hexagonal Rb3As: theory against experiment

Lattice constant c: calculated: DFT-PBE 10.89 Å | experiment: 10.73 Å (powder, X-ray diffraction)
Lattice constant a: calculated: DFT-PBE 6.174 Å | experiment: 6.057 Å (Na3As type); 6.05 Å (powder, X-ray diffraction); 6.052 Å (Na3As type)